Simulation summary

Within r2SCAN meta-GGA, BiAlO₃ (space group P4mm, #99) (at p = 20 GPa) is found to have a V/N of 10.0 A^3/atom.
Within r2SCAN meta-GGA, titania (TiO₂) (space group C2/m, #12) is found to have a V/N of 11.7 A^3/atom. Measurements on TiO2 (P42/mnm) find a volume of 10.40 Å³/atom (diffraction).